Calculated properties

Calculations on Ca₃LaRh₈ (R3m, no. 160) with r²SCAN yield a DOS at the Fermi level of 0.91 per eV per atom.
With r²SCAN shifted to the HSE06 gap, we obtain for CsLiO₈Os₂ (C2/m, no. 12) a calculated offset of the absorption onset above the band gap of 0.09 eV, a direct optical absorption onset E_onset at 10 μm⁻¹ of 2.51 eV, a 589 nm absorption coefficient due to k-conserving transitions of 1.5 per μm and a maximum theoretical PV efficiency for a 0.5-micrometer-thick absorber (direct absorption only) of 17.4 %.
With r²SCAN, we obtain for NbNiRuZn (I4̄m2, no. 119) an electric field gradient V_zz at Zn of 0.01 ×10²¹ V/m².
Calculations on F₂NiS₆ (C2/m, no. 12) with r²SCAN+rVV10 yield a pressure coefficient of the band gap dE_g/dP of -162 meV/GPa, a calculated V(dE_g/dV) of 3.14 eV, a calculated volume deformation potential of the minimum direct band gap of 2.91 eV and a bulk modulus B of 19.4 GPa.
Calculations on Ca₂Cs₂F₇Rb (I4/mmm, no. 139) with r²SCAN yield a conduction-band density-of-states effective mass of 0.51 m_e, an effective DOS N_c (T = 300 K) of 9.1e+18 cm^-3, an energy separation between the two lowest conduction bands of 0.43 eV, an effective mass of a hole (m*_h) of 4.2 m_e, a valence-band density-of-states effective mass of 11 m_e and a 300 K effective density of valence-band states N_V of 9.1e+20 cm^-3.
With r²SCAN+rVV10, we obtain for EuKPS₄ (Pnma, no. 62) a n(S 3p) per atom summed over filled states of 4.6 and a barycentre of the filled part of the S 3p band referenced to the valence band edge E_v of -4.39 eV.
Calculations on SiSr₂Zn (Amm2, no. 38) with r²SCAN yield a mean atoms-in-molecules (AIM) basin volume for Sr of 23.1 Å^3, a mean atoms-in-molecules (AIM) basin volume for Zn of 33.7 Å^3 and a mean atoms-in-molecules (AIM) basin volume for Si of 39.0 Å^3.
With r²SCAN shifted to the HSE06 gap, we obtain for LiO2 (Pbca) a calculated offset of the absorption onset above the band gap of 0.17 eV, a direct optical absorption onset E_onset at 10 μm⁻¹ of 2.52 eV, a 589 nm absorption coefficient due to k-conserving transitions of 0.00 per μm and a maximum theoretical PV efficiency for a 0.5-micrometer-thick absorber (direct absorption only) of 14.9 %.
With r²SCAN+SOC, we obtain for Ba₃O₉W₂ (R3̄m, no. 166) a spin splitting ΔE_VB of 0.00 meV, an α (VB spin splitting) of 0.00 eV Å, a conduction band spin-splitting energy of 0.00 meV and a spin-splitting coefficient α_CB of 0.00 eV Å.
Calculations on tetragonal perovskite BaO₃Pb with r²SCAN yield a volume per atom of 16 A^3/atom. In experiments on BaO3Pb (C2/m), the volume is 15.47 Å³/atom (diffraction).
Calculations on Mn₃Se₆Si₂ (P3̄1c, no. 163) with r²SCAN+SOC yield an anisotropy constant K of -0.54 MJ/m³, a magnetic anisotropy ΔE of -0.28 meV per magnetic atom and a spin magnetisation of 0.24 T.
Calculations on CuLaP₂Zn (P3m1, no. 156) with GW (G0W0 from HSE06) yield a quasiparticle weight at the valence band maximum of 0.76 and a QP renormalization factor Z_CBM of 0.78.
With r²SCAN+U, we obtain for BaF₆Fe (R3̄m, no. 166) an ε_2^inter(0.5 eV) of 0.09, an ε_2^inter(0.75 eV) of 0.00, an ε_2^inter(1 eV) of 0.00, an ε_2^inter(1.25 eV) of 0.00, an ε_2^inter(1.5 eV) of 0.11 and an ε_2^inter(2 eV) of 0.93.
Calculations on IrLi₃O₆Rh₂ (C2/m, no. 12) with HSE yield a calculated E_g^dir of 3.00 eV, a bandgap calculated with spin–orbit coupling (SOC) of 2.74 eV and a calculated E_g^dir (with SOC) of 2.78 eV.
Calculations on Ba₂FN (R3̄m, no. 166) with r²SCAN yield a bulk modulus of 52 GPa.
With r²SCAN, we obtain for Ir2ZrSn (P63/mmc) a real dielectric function ε_1(633 nm) of 11 and an ε_2 at 633 nm of 18.